Calculated properties

Mg2Hg2SSe3 in P3m1 by DFT-HSE06 -> calculated energy gap 1.1 eV
VCo3 in P63/mmc, -1% biaxial strain in the (10-10) plane by HISS -> calculated energy gap 0.0 eV
TlFeCl6 in R-3, spin spiral, turn angle 120° by DFT-HSE06 -> calculated energy gap 2.1 eV
Ti2NbGe2 in P4/mbm by DFT (LDA) -> calculated energy gap 0.0 eV
Ag4Mg5In in P4/mmm by SCAN+rVV10 -> calculated energy gap 0.0 eV
Mn3Ir4Ga in Pmmm, biaxial ε∥ = -1.6%, (001) plane by DFT-HSE06 -> calculated energy gap 0.0 eV
TaTiW2Mo2 in I4/mmm by HSEsol -> calculated energy gap 0.0 eV
Na2Sc2As2O in I4/mmm, +2.4% strain applied along the [001] axis by v2-sregTM -> calculated energy gap 0.0 eV
La3Pd4Ag4 in Immm, at the lattice parameters of La3Pd4Zn4 by DFT-r2SCAN -> calculated energy gap 0.0 eV
AuCu5Sn2 in Pmm2 by HSE12s -> calculated energy gap 0.0 eV
rock-salt BaO in Fm-3m, +3% shear strain between [001] and [110] by WC -> calculated energy gap 1.9 eV; vs experiment: unstrained BaO (rocksalt, Fm-3m): band gap 4.0 eV
Li3La3Pd2PtSi3 in Imm2 by DFT-HSE06 -> calculated energy gap 0.5 eV
Sr4Al6O12S in I-43m by DD-RSH-CAM -> calculated energy gap 6.1 eV
Pd3Te8 in R-3, at 8 GPa by DFT-HSE06 -> calculated energy gap 0.0 eV
carbon dioxide (CO2) in Pa-3 by HSE06+D3 -> calculated energy gap 8.6 eV
CdNbF6 in Fm-3m, on the lattice of PbNbF6 by DFT-PBEsol -> calculated energy gap 0.0 eV
Rh3AgCu2Al2 in Pmmm, +0.8% strain applied along the [010] axis by DFT-HSE06 -> calculated energy gap 0.0 eV
Ag4In4S6TeSe in P1 by DFT-HSE06 -> calculated energy gap 1.3 eV
Zr5MnRh4 in P4/mmm, at the lattice parameters of Ti5MnRh4 by r2SCAN+rVV10 -> calculated energy gap 0.0 eV
BaLaAlS4 in P21/m by vdW-DF-C09 -> calculated energy gap 1.7 eV
Mg2YSbO6 in R3 by DFT-r2SCAN -> calculated energy gap 4.2 eV
Ca3Cu2Zn2P4 in P-3m1 by vdW-DF2 (remark: doubtful: so small a gap may close between the k-points) -> calculated energy gap 0.1 eV
HgGaCl4 in P-1, at 1 GPa by DFT (LDA) -> calculated energy gap 2.7 eV
Nb4Ir4Ga2BiSb in I-4 by r2SCAN+SOC -> calculated energy gap 0.6 eV
SnGe4Si7 in P3m1, +3% biaxial strain parallel to (0001), zero out-of-plane strain by DFT-HSE06 -> calculated energy gap 0.4 eV
C10H24P2O4 in C2/m, +2% uniaxial strain along [001], other dimensions held by TM -> calculated energy gap 3.4 eV
Hf2ZrTiO8 in C2/m, +1.5% biaxial strain in the (001) plane by GW (G₀W₀@HSE06) -> calculated energy gap 4.6 eV
Sb7GaP2As6 in Pmm2, on the lattice of In7GaP2As6 by DFT-HSE06 -> calculated energy gap 0.0 eV
LaY2B6 in R-3m, +1% biaxial strain in the (0001) plane by mBEEF -> calculated energy gap 0.0 eV
Ba3Y4O9 in R3, +2.4% biaxial strain in the (0001) plane, other dimensions held by DFT-HSE06 -> calculated energy gap 4.7 eV; vs experiment: unstrained Ba3Y4O9 (R3): band gap 5.59 eV (powder, diffuse reflectance)
ScIr2Al in Fm-3m by WC -> calculated energy gap 0.0 eV
Ti6C in P-31m, on the lattice of Sc6C by DFT (LDA) -> calculated energy gap 0.0 eV